{"compound": "rhombohedral Al₂Cu₃Ir₃", "space_group": "R3̄m, no. 166", "method": "DFT-PBE", "volume per atom [Å³ per atom]": 13.8}
{"compound": "Bi₂GeTe₄", "system": "2D sheet", "method": "DFT-HSE06", "VBM depth below vacuum [eV]": 5.45}
{"compound": "Sr2ZrTiO6", "space_group": "I4/m", "system": "-1.5% biaxial strain in the (110) plane", "method": "DFT-PBE", "remark": "doubtful", "directional harmonic mean hole mass ⟨1/m_h*⟩⁻¹ [m_e]": 2.215}
{"compound": "orthorhombic NbO₆Pb₂Sc", "space_group": "Pmm2, no. 25", "method": "MACE-MPA-0 (machine-learned potential)", "volume per atom [Å³ per atom]": 14.5}
{"compound": "orthorhombic MoS₈VW₂", "space_group": "Pmm2, no. 25", "system": "under biaxial strain of +1.5% in the (010) plane, other dimensions fixed", "method": "DFT-r2SCAN", "density of electronic states g(E) within roughly 0.4 eV on either side of the Fermi level [states/eV per atom]": 0.221}
{"compound": "monoclinic CGe₃Si₃", "space_group": "Cm, no. 8", "system": "+1% [001] uniaxial strain", "method": "PET-MAD-S 1.6 (machine-learned potential)", "volume per atom [Å³ per atom]": 18.1}
{"compound": "monoclinic NiPdSi₂", "space_group": "P2₁, no. 4", "system": "-1.5% [001] uniaxial strain", "method": "DFT-PBEsol", "remark": "doubtful", "uniaxial tensile stress (negative in compression) [GPa]": -1.061}
{"compound": "hexagonal Al₃Ir₂Mn₃", "space_group": "P6̄m2, no. 187", "system": "-2% [0001] uniaxial strain", "method": "DFT-PBE", "net magnetization [Bohr magnetons per atom]": 1.21}
{"compound": "monoclinic ordered SnS₀.₅Te₀.₂₅Se₀.₂₅", "space_group": "Pm, no. 6", "method": "r²SCAN+rVV10", "computed direct gap E_g,dir [eV]": 0.950}
{"compound": "cubic BaBiCrSe₆Sr", "space_group": "F4̄3m, no. 216", "method": "DFT-PBE", "density of electronic states g(E) within roughly 0.2 eV on either side of the Fermi level [states/eV per atom]": 0.883, "DOS spin polarization near E_F [%]": 46.45, "largest local spin magnetic moment μ_spin [μ_B]": 2.445}
{"compound": "triclinic AlAsGaN", "space_group": "P1, no. 1", "system": "Cm ordered phase, 67% dissimilar pairs", "method": "DFT-r2SCAN", "volume per atom [Å³ per atom]": 16.4}
{"compound": "NbN", "space_group": "Fm-3m", "method": "PBE+rVV10L", "volume per atom [Å³ per atom]": 10.7, "experiment": "volume = 10.47 Å³/atom (diffraction)"}
{"compound": "hexagonal GePd₂", "space_group": "P6₃/mmc, no. 194", "system": "pressurized to 3 GPa", "method": "PET-OMAD-S (machine-learned potential)", "volume per atom [Å³ per atom]": 14.3}
{"compound": "orthorhombic CoFe", "space_group": "Cmmm, no. 65", "method": "rSCAN", "volume per atom [Å³ per atom]": 11.3, "experiment": "CoFe (Pm-3m): volume = 11.66 Å³/atom (diffraction)"}
{"compound": "rhombohedral CGa₂S", "space_group": "R3m, no. 160", "method": "DFT-PBE", "electron band mass [m_e]": 0.32}
{"compound": "monoclinic ordered BaSc₂Hf₀.₅Zr₀.₅O₆", "space_group": "Pm, no. 6", "system": "pressurized to 16 GPa", "method": "optB88-vdW", "volume per atom [Å³ per atom]": 11.8}
{"compound": "orthorhombic La₃Sc", "space_group": "Imm2, no. 44", "system": "+2.4% [010] uniaxial strain", "method": "BLYP", "mean Fermi velocity ⟨v_F⟩ [10⁵ m/s]": 1.849, "strain energy per atom [meV per atom]": 2.509, "uniaxial tensile stress (negative in compression) [GPa]": 1.047}
{"compound": "tetragonal O₅SbTa", "space_group": "I4mm, no. 107", "method": "DFT-PBE", "remark": "doubtful: it includes the strain energy of another functional's geometry", "enthalpy of formation [eV per atom]": -1.73}
{"compound": "MoSeTe", "system": "2D sheet, biaxial in-plane strain ε = +4.8%", "method": "DFT (LDA)", "wavenumber of the lowest-lying optical phonon at the Brillouin zone centre (negative if imaginary) [1/cm]": 132.5}
{"compound": "rhombohedral ordered Ga₀.₅Al₀.₁₂₅In₀.₃₇₅Sb", "space_group": "R3m, no. 160", "method": "MACE-MPA-0 (machine-learned potential)", "volume per atom [Å³ per atom]": 32.2}
{"compound": "zinc-blende ZnTe", "system": "+1.6% biaxial strain parallel to (001)", "method": "bond-order (force field)", "strain energy per atom [meV per atom]": 2.730, "direction-averaged in-plane stress σ_ip (positive for tension) [GPa]": 0.958}
{"compound": "Al2RuFeO6", "space_group": "R3", "system": "+2.25% biaxial strain in the (0001) plane", "method": "DFT-PBEsol", "remark": "doubtful", "out-of-plane strain normal to (0001) [%]": -1.959}
{"compound": "monoclinic ordered Si₁.₅Ge₀.₅C", "space_group": "Cm, no. 8", "system": "pressurized to 6 GPa", "method": "SevenNet-l3i5 (machine-learned potential)", "volume per atom [Å³ per atom]": 12.8}
{"compound": "rhombohedral Ni₃Pd", "space_group": "R3̄m, no. 166", "method": "PW91", "density of electronic states g(E) within roughly 0.2 eV on either side of the Fermi level [states/eV per atom]": 1.562, "mean Fermi velocity ⟨v_F⟩ [10⁵ m/s]": 2.629, "DOS spin polarization near E_F [%]": -75.70, "largest local spin magnetic moment μ_spin [μ_B]": 0.731}